First-principles data

At the r²SCAN+rVV10 level, Ge3 Se3 Sn1 Te1 in Pm (-1.2% (001) biaxial strain) shows an a of 4.669 Å, a b of 3.902 Å, a lattice parameter c of 11.19 Å, a mass density of 5.714 g/cm³, an average nearest-neighbour interatomic distance of 2.621 Å and a minimum first-shell distance around Sn of 2.800 Å.
According to r2SCAN meta-GGA, Co3 Ni3 Sn2 in R3m has an a of 4.185 Å, a lattice parameter c of 20.59 Å, a mass density of 9.412 g/cm³ and an average nearest-neighbour interatomic distance of 2.530 Å.
At the GGA-PBEsol level, Ba2 S5 Sn1 Sr2 in P1 shows an a of 6.099 Å, a b of 7.442 Å, a lattice parameter c of 7.485 Å, a mass density of 4.277 g/cm³ and an average nearest-neighbour interatomic distance of 2.937 Å.
According to r2SCAN meta-GGA, Mo14 Nb1 Ti1 in Cmmm (ε_[001] = -1.5%, uniaxial) has an a of 6.346 Å, a b of 9.019 Å, a lattice parameter c of 8.794 Å, a mass density of 9.792 g/cm³, an average nearest-neighbour interatomic distance of 2.703 Å and a minimum first-shell distance around Ti of 2.740 Å.
At the HSE06+D3 level, MoF6 in P-31m (at 2 GPa) (remark: doubtful: two programs disagree under rev-vdW-DF2) shows an a of 4.844 Å, a lattice parameter c of 4.564 Å and a ΔV/V0 of -13.06 %.
In the lab, TiPd3 (Pm-3m) shows a = 3.82 Å (diffraction). According to r2SCAN meta-GGA, L12 TiPd3 has an a of 3.893 Å, a mass density of 10.33 g/cm³ and an average nearest-neighbour interatomic distance of 2.753 Å.
At the r2SCAN meta-GGA level, CuAl2-type In2Cu shows an a of 6.613 Å, a lattice parameter c of 5.377 Å, a mass density of 8.282 g/cm³ and an average nearest-neighbour interatomic distance of 2.774 Å.
At the r2SCAN meta-GGA level, Ta1 V7 in I4/mmm shows an a of 4.276 Å, a lattice parameter c of 12.16 Å, a mass density of 8.028 g/cm³, an average nearest-neighbour interatomic distance of 2.598 Å, a minimum first-shell distance around V of 2.577 Å and a first-shell V bond distance (max.) of 3.166 Å.